DFT results

PdTeSe (P2_1/c) | DFT-PBEsol (remark: doubtful: this method may have relaxed the cell to another structure than the given one) | V/N: 22.1 Å³ per atom
PbAgF6 (P-1) | SevenNet-l3i5 (machine-learned potential) | V/N: 18.8 Å³ per atom
Ti2SrBaO6 (Fm-3m) | DFT-PBE | V/N: 12.7 Å³ per atom
LiPd2Zn (Fm-3m) | DFT-PBE | V/N: 13.9 Å³ per atom
AlCuCo2 (P4/mmm) | PET-OMat-S (machine-learned potential) | V/N: 11.4 Å³ per atom
HfZnCu2Se4 (I-42m) | DFT-r2SCAN | V/N: 22.9 Å³ per atom
TaN (I4_1md), ε_biax = -1% in the (110) plane | DFT-r2SCAN | V/N: 10.6 Å³ per atom; vs expt.: unstrained TaN (P6/mmm): volume 11.28 Å³/atom (diffraction)
NiPtCo2Fe2 (P4mm), ε_biax = +3.6% in the (001) plane | EAM (force field) | V/N: 11.7 Å³ per atom